[r²SCAN] alpha-NaHg: volume = 24.9 Å³ per atom [experiment: volume 25.26 Å³/atom (diffraction)]